Computed values

When LiY2CBi in P4/mmm is calculated with r2SCAN, the mean atomic volume is 21.3 A^3/atom. We ran r2SCAN+rVV10 on In2ScSn4Y in #139 and found that its mean atomic volume is 24.3 A^3/atom. When TaNb in Pm-3m is calculated with r2SCAN, the mean atomic volume is 18.1 A^3/atom. We ran r2SCAN+rVV10 on Ca3O4Pd in #65 and found that its mean atomic volume is 13.4 A^3/atom. We ran r2SCAN on Ga2Al4O9 in P-3c1 and found that its mean atomic volume is 8.9 A^3/atom. When ZrTi3Sb2 in P4/mmm is calculated with r2SCAN, the mean atomic volume is 19.9 A^3/atom. When ThCl2 in P-3m1 is calculated with r2SCAN+rVV10, the mean atomic volume is 25.8 A^3/atom. We ran rev-vdW-DF2 on I2Pb in #194 and found that its mean atomic volume is 42.0 A^3/atom. In the lab, I2Pb (R-3m) shows a volume of 41.84 Å³/atom (diffraction). We ran r2SCAN on Hg2O7Ta2 in #15 and found that its mean atomic volume is 13.1 A^3/atom. We ran r2SCAN on CuLi2PSi in #44 and found that its mean atomic volume is 14.7 A^3/atom. We ran r2SCAN+rVV10 on H6LaNaRh in #131 and found that its mean atomic volume is 10.6 A^3/atom. When Mg4PRh3 in #229 is calculated with r2SCAN, the mean atomic volume is 15.0 A^3/atom. When BaF3I3Ra2 in #129 is calculated with r2SCAN, the mean atomic volume is 30.7 A^3/atom. We ran PBEsol on Ba3Ga3Si2AsO14 in P321 and found that its mean atomic volume is 13.5 A^3/atom. We ran r2SCAN+rVV10 on AsO3Sb in #15 and found that its mean atomic volume is 16.5 A^3/atom. Experiment gives AsO3Sb (P21/c) a volume of 16.33 Å³/atom (diffraction). When LiSr3NbN4 in Pnna is calculated with r2SCAN, the mean atomic volume is 16.8 A^3/atom. When AsBaLi in #194 is calculated with r2SCAN+rVV10, the mean atomic volume is 27.0 A^3/atom. We ran r2SCAN+rVV10 on Te2Th in #129 and found that its mean atomic volume is 32.3 A^3/atom. When LaO2SeY in #156 is calculated with r2SCAN, the mean atomic volume is 19.1 A^3/atom. When HfOBr2 in Immm is calculated with r2SCAN, the mean atomic volume is 25.8 A^3/atom. We ran r2SCAN on YbNiZnSi2 in I-4m2 and found that its mean atomic volume is 15.6 A^3/atom. When ClHMg in #62 is calculated with r2SCAN, the mean atomic volume is 17.0 A^3/atom. When LuNiSi in Pnma is calculated with r2SCAN, the mean atomic volume is 15.9 A^3/atom. When LiLa2TaO6 in P21/c is calculated with r2SCAN, the mean atomic volume is 12.9 A^3/atom.